{"compound": "rocksalt indium nitride", "space_group": "Fm-3m, #225", "lab value": "InN (P63mc): band gap = 0.7 eV (photoluminescence)", "method": "HSEsol", "calculated Eg [eV]": 1.20}
{"compound": "CaYCo2Ga", "space_group": "Imm2, #44", "method": "HISS", "remark": "doubtful: it relaxed to a cell whose proportions differ from the given one's by over 8%", "volume per atom [A^3/atom]": 18.2}
{"compound": "anatase titanium dioxide", "system": "uniaxial strain ε = -1.5% along [100]", "lab value": "unstrained TiO2 (anatase, I41/amd): band gap = 3.2 eV", "method": "LAK", "calculated Eg [eV]": 2.74}
{"compound": "LiCo2IO6", "space_group": "R3, #146", "method": "HSE06", "a [Å]": 5.127, "unit-cell parameter c [Å]": 12.84, "ρ [g/cm3]": 5.927, "mean NN distance [Å]": 1.935, "shortest Li–neighbor distance in the first coordination shell [Å]": 2.153, "longest Li–X distance (X = first-shell neighbor) [Å]": 2.200}
{"compound": "CsRbAgBi", "space_group": "Ama2, #40", "method": "optB88-vdW", "ΔHf [eV/atom]": -0.46}
{"compound": "Nb3Pt5", "space_group": "P4/mmm, #123", "method": "r²SCAN+rVV10", "volume per atom [A^3/atom]": 15.8}
{"compound": "BaAg2Ga3", "space_group": "P6/mmm, #191", "method": "HSE06", "volume per atom [A^3/atom]": 21.9}
{"compound": "Pd2NiSn", "space_group": "P4/mmm", "method": "GGA-PBEsol", "near-Fermi-level density of states (DOS, window half-width ≈ 0.2 eV) [states/eV per atom]": 0.467, "avg. Fermi velocity vF [10⁵ m/s]": 1.756}